Calculated properties

Within r2SCAN0, B1 O6 P1 Si1 (space group Fdd2, no. 43) is found to have an average volume per atom of 12 Å^3/atom.
Be2 Cd1 O3 (space group Pbcn, no. 60) was studied in r²SCAN, where its average volume per atom equals 9 Å^3/atom.
Experimentally, Bi2CuO4 (P4/ncc) has a volume of 14.96 Å³/atom (30 K, diffraction). copper bismuth oxide (space group P4/ncc, no. 130) was studied in r2SCAN+U, where its average volume per atom equals 15 Å^3/atom.
Within r²SCAN, O4 S1 Sr2 W1 (space group P-1, no. 2) is found to have an average volume per atom of 18 Å^3/atom.
Zr2SnO6 (space group Pbcn) was studied in r2SCAN+rVV10, where its average volume per atom equals 12 Å^3/atom.
Rh2 Ti3 (space group P4/mmm, no. 123) was studied in r²SCAN, where its average volume per atom equals 15 Å^3/atom.
Within r²SCAN, MgBe8C3N2 (space group P-3m1) is found to have an average volume per atom of 7 Å^3/atom.
Within r2SCAN+U, Al2RuVO6 (space group R3) is found to have an average volume per atom of 9 Å^3/atom.
YCr2As3 (space group P63/mmc) was studied in r2SCAN+rVV10, where its average volume per atom equals 19 Å^3/atom.
LaCoHf2N4 (space group P2/c) was studied in r²SCAN, where its average volume per atom equals 13 Å^3/atom.
C1 Mn2 Ti3 V1 (space group P4/mmm, no. 123) was studied in r²SCAN, where its average volume per atom equals 14 Å^3/atom.
Ag2 Ge1 Hg2 O5 (space group P2/c, no. 13) was studied in r2SCAN+rVV10, where its average volume per atom equals 16 Å^3/atom.
Within r2SCAN+rVV10, Ge2 Mg1 Se5 (space group P2_1, no. 4) is found to have an average volume per atom of 26 Å^3/atom.
Within r2SCAN+rVV10, Cs3 Sb2 Sm1 (space group Pccm, no. 49) is found to have an average volume per atom of 51 Å^3/atom.
La3Au5Si2 (space group P-6m2) (no spin) was studied in r²SCAN, where its average volume per atom equals 24 Å^3/atom.
Within r²SCAN, Pd5 V1 (space group Cmmm, no. 65) is found to have an average volume per atom of 15 Å^3/atom.
Within r²SCAN, O6 S2 Sr4 (space group P1, no. 1) is found to have an average volume per atom of 18 Å^3/atom.
ordered InAs0.875P0.125 (space group F-43m, no. 216) was studied in r2SCAN+rVV10, where its average volume per atom equals 28 Å^3/atom.
Cl24 Ni3 Ti5 (space group C2/m, no. 12) was studied in r2SCAN+U+rVV10, where its average volume per atom equals 24 Å^3/atom.
Experiment gives Ag2 Mn3 O14 P4 (P-1) a volume of 12.12 Å³/atom (diffraction). Within r2SCAN+U, Ag2 Mn3 O14 P4 (space group P-1, no. 2) is found to have an average volume per atom of 12 Å^3/atom.
Al1 O3 Sb1 (space group P4/nmm, no. 129) was studied in r2SCAN+rVV10, where its average volume per atom equals 12 Å^3/atom.
Fe2O(SO4)2·6H2O (space group P-1, no. 2) was studied in r2SCAN+U, where its average volume per atom equals 11 Å^3/atom.
Within r²SCAN, P2 Sr2 Ta1 (space group Pnma, no. 62) is found to have an average volume per atom of 26 Å^3/atom.
Nb4 Se8 Ti1 (space group P6_3/mmc, no. 194) was studied in r2SCAN+rVV10, where its average volume per atom equals 21 Å^3/atom.